{"formula": "Ag2BaBr8", "sg": "I422, no. 97", "xc": "r²SCAN", "remark": "doubtful: it relaxed to a cell whose proportions differ from the given one's by over 8%", "volume per atom [Å³ per atom]": 33.8}
{"formula": "SnZnBaSi2", "sg": "I-4m2, no. 119", "xc": "GGA-PBEsol", "volume per atom [Å³ per atom]": 22.7}
{"formula": "HfTa2C3", "sg": "Immm, no. 71", "xc": "GGA-PBEsol", "volume per atom [Å³ per atom]": 11.3}
{"formula": "PtTi2", "sg": "C2/m, no. 12", "xc": "GGA-PBEsol", "volume per atom [Å³ per atom]": 15.5}
{"formula": "TaSb2", "sg": "I4/mmm, no. 139", "xc": "HSE", "volume per atom [Å³ per atom]": 21.0}
{"formula": "B4P2AsSb", "sg": "R3m, no. 160", "case": "at 6 GPa", "xc": "PET-MAD-S 1.6 (machine-learned potential)", "volume per atom [Å³ per atom]": 13.2}
{"formula": "Ta2IrCo3", "sg": "R-3m", "xc": "r²SCAN", "remark": "doubtful: the cells may be in different spin or electronic states, so their differences needn't come from the stated change", "volume per atom [Å³ per atom]": 13.7}
{"formula": "Mg4GeSe2S3", "sg": "Cm", "xc": "r²SCAN", "volume per atom [Å³ per atom]": 19.3}
{"formula": "Hg2MgS3", "sg": "Cmc21, no. 36", "xc": "GGA-PBEsol", "volume per atom [Å³ per atom]": 24.3}
{"formula": "tetragonal SiS2", "xc": "GGA-PBEsol", "volume per atom [Å³ per atom]": 21.7, "experiment": "volume 21.34 Å³/atom (diffraction)"}
{"formula": "ordered Mo1.5W1.5Pt", "sg": "C2, no. 5", "xc": "BEEF-vdW", "volume per atom [Å³ per atom]": 16.0}
{"formula": "SiO2", "sg": "P21/c, no. 14", "xc": "r²SCAN", "volume per atom [Å³ per atom]": 14.2, "experiment": "SiO2 (P3121): volume 12.58 Å³/atom (diffraction)"}
{"formula": "PtPb3S7Te", "sg": "R3m, no. 160", "xc": "Hartree-Fock", "volume per atom [Å³ per atom]": 31.2}
{"formula": "VTa", "sg": "P4/nmm, no. 129", "case": "2 + 2 superlattice", "xc": "r²SCAN", "volume per atom [Å³ per atom]": 15.7}
{"formula": "CuHSe", "sg": "P-1, no. 2", "xc": "rVV10", "volume per atom [Å³ per atom]": 17.6}
{"formula": "Ga2Se2Te", "sg": "Immm, no. 71", "xc": "HISS", "volume per atom [Å³ per atom]": 24.8, "experiment": "Ga2Se2Te (I41md): volume 28.26 Å³/atom (diffraction)"}
{"formula": "ordered InP0.25As0.25Sb0.5", "sg": "R3m, no. 160", "case": "at 0.5 GPa", "xc": "r²SCANh+SOC", "volume per atom [Å³ per atom]": 30.5}
{"formula": "MgO", "sg": "Pm-3m, no. 221", "xc": "DFT-LDA", "volume per atom [Å³ per atom]": 8.9, "experiment": "MgO (Fm-3m): volume 9.34 Å³/atom (296 K, diffraction)"}
{"formula": "Sc2SrO4", "sg": "C2/m, no. 12", "xc": "rVV10", "volume per atom [Å³ per atom]": 14.4}
{"formula": "ordered FeAl0.5Ga1.5", "sg": "C2, no. 5", "xc": "SevenNet-0 (machine-learned potential)", "remark": "doubtful: it relaxed to a cell whose proportions differ from the given one's by over 8%", "volume per atom [Å³ per atom]": 13.2}
{"formula": "rocksalt SnSe", "sg": "Fm-3m, no. 225", "case": "-4.5% uniaxial strain along [111]", "xc": "GGA-PBEsol", "volume per atom [Å³ per atom]": 25.9, "experiment": "unstrained SnSe (Fm-3m): volume 27.27 Å³/atom (diffraction)"}
{"formula": "BiCuNa2", "sg": "Cmcm, no. 63", "xc": "HSE", "volume per atom [Å³ per atom]": 26.1}
{"formula": "Sc6Ca2O", "sg": "Fm-3m, no. 225", "xc": "HSE", "volume per atom [Å³ per atom]": 25.0}
{"formula": "ordered Ga0.25Al0.75P0.5As0.5", "sg": "Amm2, no. 38", "case": "at 2 GPa", "xc": "r²SCAN", "volume per atom [Å³ per atom]": 21.1}